Simulation summary

We ran GGA-PBEsol on Ti10B3C3Si4 (P2/m) and found that its average volume per atom is 12.6 A^3/atom.
We ran GGA-PBEsol on Ca2La2Ir8As7P (I4mm) and found that its average volume per atom is 18.6 A^3/atom.
We ran r2SCAN+D4 on InGaP2 (Cmmm) and found that its average volume per atom is 23.8 A^3/atom.
We ran r2SCAN+D3(BJ) on TiNb2Mo3 (Amm2) and found that its average volume per atom is 16.2 A^3/atom.
When Sc2CuAg3Al6 (P-6m2) is calculated with PET-OMAD-S (machine-learned potential), the average volume per atom is 17.1 A^3/atom.
We ran r2SCAN+SOC on Ti3CuPt2 (P4/mmm) and found that its average volume per atom is 14.9 A^3/atom.
We ran GGA-PBEsol on Cu2Ga4P2Se3S (C2) and found that its average volume per atom is 20.5 A^3/atom.
We ran PET-MAD-S 1.6 (machine-learned potential) on La6Ag5Al (Cmmm) and found that its average volume per atom is 27.4 A^3/atom.
When Co2PdCu3Sn2 (Fmmm) is calculated with GGA-PBEsol, the average volume per atom is 13.5 A^3/atom.
We ran r²SCAN on Ba2Sb2O7 (Cmcm) and found that its average volume per atom is 15.1 A^3/atom.
When Fe5Ir6Ga (C2/m) is calculated with PET-OMat-S (machine-learned potential) (remark: not the ground state), the average volume per atom is 12.8 A^3/atom.
When PdPtAuZn (I4/mmm) is calculated with r²SCAN, the average volume per atom is 15.2 A^3/atom.
When Ag2Pt2AlGa (Pm) is calculated with SevenNet-l3i5 (machine-learned potential), the average volume per atom is 16.1 A^3/atom.
We ran GGA-PBEsol on Al8C2S5O3 (P1) and found that its average volume per atom is 16.1 A^3/atom.
When Cu2Sb-type MnAlGe (P4/nmm) is calculated with GGA-PBEsol, the average volume per atom is 14.4 A^3/atom. Experimentally, it has a volume of 15.15 Å³/atom (diffraction).
We ran GGA-PBEsol on LuZn2 (Imma) and found that its average volume per atom is 18.1 A^3/atom.
We ran GGA-PBEsol on Ag6SnSb (P-6m2) and found that its average volume per atom is 18.4 A^3/atom.
We ran PET-OMAD-S (machine-learned potential) on La2Zn2SiGe (C2/m) and found that its average volume per atom is 22.0 A^3/atom.
We ran GGA-PBEsol on Mg2NiCu (Fm-3m) and found that its average volume per atom is 14.3 A^3/atom.
We ran HSE on Ti3Nb2Cr2 (C2/m) and found that its average volume per atom is 15.5 A^3/atom.
We ran HSE on CoRuNi2Si2 (Pmn21) and found that its average volume per atom is 11.6 A^3/atom.
When NaAgGa2Te4 (I-42m) is calculated with GGA-PBEsol, the average volume per atom is 31.5 A^3/atom.
We ran GGA-PBEsol on Ti2Co3Si (P63/mmc) and found that its average volume per atom is 11.9 A^3/atom.
When Sc2FePd (P4/mmm) is calculated with SevenNet-0 (machine-learned potential) (remark: doubtful: it relaxed to a cell whose proportions differ from the given one's by over 8%), the average volume per atom is 16.5 A^3/atom.
We ran PET-OMat-S (machine-learned potential) on Ti12CuNi3 (I4/mmm) and found that its average volume per atom is 15.4 A^3/atom.
When La4BiAsPTe (P2/m) is calculated with HSE, the average volume per atom is 31.6 A^3/atom.
When Ti2Cu3 (I4/mmm) is calculated with PET-OMat-S (machine-learned potential), the average volume per atom is 13.9 A^3/atom. When it is measured, the volume is 13.77 Å³/atom (diffraction).
When PtNi6 (R-3) is calculated with PET-OMat-S (machine-learned potential), the average volume per atom is 11.5 A^3/atom.
We ran rVV10 on NbPtS3Se (Pm) and found that its average volume per atom is 20.3 A^3/atom.
When MgZrNi2Bi2 (I-42d) is calculated with PET-OMat-S (machine-learned potential), the average volume per atom is 20.4 A^3/atom.
We ran PET-MAD-S 1.6 (machine-learned potential) on Sr5N2S2 (C2/m) and found that its average volume per atom is 25.3 A^3/atom.
When Ir4Ni5 (I4/mmm) is calculated with GGA-PBEsol, the average volume per atom is 12.1 A^3/atom.